DFT results

Ru(0001) on ZrO2(210) (polar orthorhombic hafnia structure) | r2SCAN+rVV10 | interlayer distance at the interface 1.80 Å
Nb21S8(110) [I4/m] with a Rh(110) [Fm-3m] overlayer | r2SCAN+rVV10 | work of separation per unit area 5.76 J/m² | minimum distance across the interface d_min 2.42 Å | work function difference (Rh minus Nb21S8) 0.785 eV
orthorhombic ClNZn2 (Pna21) | HSE06 | calculated E_gap 3.6 eV [measured: band gap = 3.21 eV]
Ta2O5(110) [C2/c] with an YB2(11-20) [P6/mmm] overlayer | r2SCAN+rVV10 (remark: this method failed a lab check: work of separation) | work of separation per unit area 2.08 J/m²
orthorhombic Ca3Hg (Pnma) | r2SCAN | energy liberated by reaction with solid Al 0.56 eV per Al atom | weight gain in the first step of aluminum uptake 3.2 %
CdS(0001)A [P63mc] with a TiB2(0001) [P6/mmm] overlayer, lattice match 3 | r2SCAN+rVV10 (remark: this method failed a lab check: work of separation) | work of separation per unit area 3.45 J/m²
rhombohedral ordered Hf0.5Ti0.5N (R-3m) | r2SCAN | G-modulus 179 GPa | tensile modulus 441 GPa
In4Sn3O12(001) [P-1] with a LiC(011) [Immm] overlayer, lattice match 2 | r2SCAN+rVV10 | work of separation per unit area 1.41 J/m² | minimum distance across the interface d_min 1.82 Å | interfacial dipole -1.45 eV